First-principles data

1. rhombohedral Sc4IrNi2Zn (space group R-3m), neutral Zn monovacancy (V_Zn), supercell size: 32 atoms: HSE06 electronic DOS in a window of about ±0.4 eV centered on the Fermi energy 0.425 states/eV per atom
2. K3Na3Nb8P5O35 (space group R32), F substituting for O (site 6 of 7), 1 in 35: LDA electronic DOS in a window of about ±0.4 eV centered on the Fermi energy 0.170 states/eV per atom
3. orthorhombic MgPb2Sn2Se5 (space group Imm2), neutral Sn monovacancy (V_Sn) (site 2 of 2), supercell size: 30 atoms: r²SCAN mean outward displacement of first-shell atoms from the defect site 0.126 Å, maximum atomic displacement in the host lattice 0.303 Å
4. HfNbN2 (space group P-6m2), B substituting for N (next to 3 Hf and 3 Nb), 1 in 24: SOGGA substitution energy 2.4 eV
5. trigonal Zn4SSe3 (space group P3m1), (11-20) surface, 7.9 Å slab: HISS calculated direct band gap 3.716 eV
6. Pt3Sn2 (space group Cmcm), In substituting for Sn (7-fold site), 1 in 12: PBEsol electronic DOS in a window of about ±0.4 eV centered on the Fermi energy 0.394 states/eV per atom
7. tetragonal Ba4Al (space group I4/m): PBEsol mean atomic volume 47 Å³/atom
8. Rh4Zn3Sb (space group I4/mmm): r2SCAN+D3(BJ) mean atomic volume 14 Å³/atom
9. RbO2 (space group C2/c), (010) surface, 4.5 Å film: r2SCAN+D3(BJ) E_vac − E_F 3.5 eV
10. L12 Mn3Sb, (111) surface, 6.5 Å slab: r2SCAN+rVV10 net magnetization 3.0 μB per atom
11. hexagonal gallium monotelluride (space group P6_3/mmc), substitutional Sc on the Te site (Sc_Te), 1 out of 16: r2SCAN+D3(BJ)-ATM+SOC (remark: doubtful: it includes the strain energy of another functional's geometry) substitution energy 1.9 eV
12. orthorhombic InGa7P2As6 (space group Cmm2), neutral antisite As on the Ga sublattice (As_Ga) (site 1 of 5), supercell size: 32 atoms: r2SCAN+D4 calculated HOMO-LUMO energy gap ΔE_HL 0.000 eV
13. orthorhombic CaTi2O4 (space group Cmcm), substitutional P on the Ti site (P_Ti), doped with 8.33% phosphorus: r²SCAN length of lattice vector a 3.096 Å, cell parameter along the b axis 9.718 Å, c-axis lattice parameter 10.08 Å, mean dopant–neighbour distance over the 6 closest atoms 2.093 Å, ΔV/V (per-atom volumes) 1.407 %
14. trigonal Nb2W2SeTe7 (space group P3m1), substitutional Bi on the Te site (Bi_Te) (site 6 of 7), 1 out of 21: LDA electronic DOS in a window of about ±0.4 eV centered on the Fermi energy 0.510 states/eV per atom
15. tetragonal Cs2PbCl2Br2 (space group I4/mmm), (100) surface, 14.0 Å slab: PBEsol electron affinity (EA) 2.5 eV
16. monoclinic VPt2Se4Te2 (space group C2/m), substitutional S on the Te site (S_Te), 1 out of 6: HSE06+D3(BJ) electronic DOS in a window of about ±0.4 eV centered on the Fermi energy 0.146 states/eV per atom, DOS spin polarization near E_F 16.01 %, net spin magnetization integrated over the cell 3.847 Bohr magnetons, maximum site-projected spin moment 1.856 Bohr magnetons
17. L12 PtNi3 (space group Pm-3m), Rh substituting for Pt, 1 in 8: TASK (remark: doubtful) net spin magnetization integrated over the cell 23.59 Bohr magnetons
18. monoclinic CaRu2S5O (space group Cm): HSE06 calculated band-gap energy 0.0 eV
19. trigonal RbCdInCl6 (space group P312): AM05 calculated width of the largest electronic gap close to E_F 3.674 eV, calculated HOMO-LUMO energy gap ΔE_HL 3.674 eV
20. triclinic Rb2Hg3Sn2S8 (space group P-1): r2SCAN+D3(BJ)-ATM calculated band-gap energy 2.0 eV [expt.: Rb2Hg3Sn2S8 (monoclinic): band gap 2.4 eV]
21. monoclinic calcium aluminum silicon nitride (space group P2_1), neutral Si monovacancy (V_Si), 36-atom simulation cell, with respect to the elemental phases: PBEsol E_form 11.8 eV
22. NaMn3O6 (space group C2/m), (010) surface, 16.9 Å film: PBEsol net magnetization 0.9 μB per atom
23. tetragonal WPd4 (space group I4/m), (001) surface, 5.7 Å slab: HISS+SOC (remark: doubtful: it includes the strain energy of another functional's geometry) surface energy σ 2.0 J m⁻²
24. monoclinic Ba3Zn4Ge2 (space group C2/m): r2SCAN+SOC electronic DOS in a window of about ±0.2 eV centered on the Fermi energy 0.546 states/eV per atom
25. Sr4AuGa (space group P4/mmm): rMS-RPBEl (remark: doubtful: it includes the strain energy of another functional's geometry) enthalpy of formation -0.3 eV/atom
26. cubic CaYPt2 (space group Fm-3m), substitutional Al on the Pt site (Al_Pt), 1 out of 16: HSE06 (remark: doubtful) substitution energy 2.1 eV
27. orthorhombic BaCaZnAs2 (space group Cmc2_1), (110) surface, 16.7 Å slab: TM calculated direct band gap 0.949 eV
28. Sr2RhGa6, (10-10)-oriented slab, film thickness ~10 Å, plane indexed on the ordered lattice: r²SCAN electronic DOS in a window of about ±0.2 eV centered on the Fermi energy 0.428 states/eV per atom
29. rhombohedral monostrontium ruthenate (space group R-3m): SevenNet-0 (machine-learned potential) mean atomic volume 13 Å³/atom [expt.: SrRuO3 (Pnma): volume 12.08 Å³/atom (diffraction)]
30. CoNiB (space group Fdd2), (010) surface, 6.9 Å film: HSE06 (remark: doubtful: it includes the strain energy of another functional's geometry) surface energy σ 2.4 J m⁻²
31. monoclinic GaAl2P2As (space group Cm): TM calculated width of the largest electronic gap close to E_F 1.486 eV, calculated HOMO-LUMO energy gap ΔE_HL 1.486 eV
32. β-UNiO4, neutral O monovacancy (V_O) (next to 1 Ni and 2 U), supercell size: 24 atoms: HSE06 (remark: doubtful) calculated width of the largest electronic gap close to E_F 0.799 eV, calculated HOMO-LUMO energy gap ΔE_HL 0.799 eV, net spin magnetization integrated over the cell 6 Bohr magnetons, maximum site-projected spin moment 1.711 Bohr magnetons